Benchmark for CeIr3B2 (P6/mmm)

Lattice constant c. Calculations give 3.115 Å with PBEsol. Experiment gives 3.066 Å (diffraction).

Lattice constant a. Calculations give 5.456 Å with PBEsol. In the lab it is 5.52 Å (diffraction).

Volume. Calculations give 13.59 Å³/atom with r²SCAN, 13.67 Å³/atom with MACE-MPA-0 (machine-learned potential), 13.38 Å³/atom with PBEsol and 13.75 Å³/atom with PBE. Measurements give 13.48 Å³/atom (diffraction).